rSCAN run on SnBr2 (stannous bromide) [Pnma], +3% uniaxial strain along [001], other dimensions held finished: m_e* = 0.64 m_0
MGGAC run on Heusler Co2GaMn [Fm-3m], -2.4% uniaxial strain along [110], other dimensions held finished: calculated bandgap = 0.00 eV [experimental value: unstrained Co2GaMn (Fm-3m): band gap = 0 eV (a metal, no gap)]
GGA-PBEsol run on GaInSe3TeZn [P1] finished: volume = 26.9 Å3/atom
MACE-MPA-0 (machine-learned potential) run on U4Te3O4 [I4/mmm] finished: volume = 20.1 Å3/atom
r²SCAN run on AlNb4 [Fmmm] finished: near-Fermi-level density of states (DOS, window half-width ≈ 0.2 eV) = 0.912 states/eV per atom
rev-vdW-DF2 run on MoTe6W2 [P-6m2] finished: calculated bandgap = 0.80 eV
optPBE-vdW run on CHg3N2Ti9 [P-3m1], on the lattice of Ti9Zn3CN2 finished: near-Fermi-level density of states (DOS, window half-width ≈ 0.4 eV) = 0.808 states/eV per atom
MACE-MPA-0 (machine-learned potential) run on TiNbNiSi3 [Amm2] finished: volume = 14.2 Å3/atom
N12 run on Si3V2Zr2 [C2/m] finished: calculated bandgap = 0.00 eV
SevenNet-l3i5 (machine-learned potential) run on Al4FeGa2Sc2 [I4/mmm] finished: elastic modulus C44 = 16.29 GPa, Hill-averaged Poisson ratio = 0.358, longitudinal wave velocity of the polycrystalline aggregate = 5.609 km/s, transverse elastic wave velocity in the polycrystal = 2.634 km/s, Θ_D (elastic) = 341.9 K
GGA-PBEsol run on RhRu7 [Fm-3m] finished: near-Fermi-level density of states (DOS, window half-width ≈ 0.2 eV) = 0.973 states/eV per atom
r²SCAN run on WGe2 (tungsten digermanide) [Fddd] (remark: doubtful) finished: Im(ñ) at 589 nm = 3.278
HSE06+D3 run on Bi3SbSeTe5 [R3m], at 1 GPa finished: change in cell volume = -3.233 %
WC run on CoCr [Pnma], at 20 GPa finished: near-Fermi-level density of states (DOS, window half-width ≈ 0.2 eV) = 1.071 states/eV per atom
PET-OMAD-S (machine-learned potential) run on BaIn4P2 [C2/m] finished: volume = 25.8 Å3/atom
GGA-PBEsol run on Co5Fe2MnPt2 [P4mm] finished: near-Fermi-level density of states (DOS, window half-width ≈ 0.2 eV) = 0.960 states/eV per atom, spin polarization near E_F = -18.08 %